Calculated properties

## LaOS (space group Cmce, no. 64)
GGA-PBE results
volume per atom: 19.7 Å^3/atom
experimental value: volume = 19.43 Å³/atom (diffraction)

## BiIrSe3 (space group Pnma)
r²SCAN+D4 results
volume per atom: 23.1 Å^3/atom

## Na2NiTiO4 (space group P2/c, no. 13)
r²SCAN+U results
volume per atom: 10.4 Å^3/atom

## ScMn2Co3 (space group R-3m, no. 166)
r²SCAN results
volume per atom: 13.9 Å^3/atom

## Na2GeN2 (space group Ibam)
HSEsol results
volume per atom: 13.5 Å^3/atom

## KTl2Ag3S3 (space group P2_1/m, no. 11)
r²SCAN+rVV10 results
volume per atom: 25.0 Å^3/atom

## Cs2As3 (space group R-3c, no. 167)
r²SCAN+rVV10 results
volume per atom: 37.9 Å^3/atom

## Mo2TcB2 (space group P4/mbm, no. 127)
r²SCAN results
volume per atom: 11.1 Å^3/atom

## Mn9Ga7Ge4 (space group P4mm, no. 99)
r²SCAN results
volume per atom: 15.1 Å^3/atom

## KAlTe2 (space group Pna2_1, no. 33)
HSEsol results
volume per atom: 35.5 Å^3/atom

## K4Mn3NiP4 (space group P-42m, no. 111)
r²SCAN results
volume per atom: 22.1 Å^3/atom

## CoRu4Al5 (space group P4/mmm, no. 123)
r²SCAN results
volume per atom: 12.9 Å^3/atom

## silver bismuth sulfide (space group Pnma, no. 62)
r²SCAN+D4 results
volume per atom: 24.7 Å^3/atom
experimental value: AgBiS2 (P-3m1): volume = 22.79 Å³/atom (diffraction)

## CsVI3 (space group P63/mmc)
r²SCAN+U+rVV10 results
volume per atom: 38.5 Å^3/atom
experimental value: volume = 38.72 Å³/atom (diffraction)

## Li2BN2 (space group Immm, no. 71)
r²SCAN results
volume per atom: 11.6 Å^3/atom

## rhombohedral lanthanum ferrite
r²SCAN+U+rVV10 results
volume per atom: 12.1 Å^3/atom
experimental value: LaFeO3 (Pnma): volume = 12.11 Å³/atom (diffraction)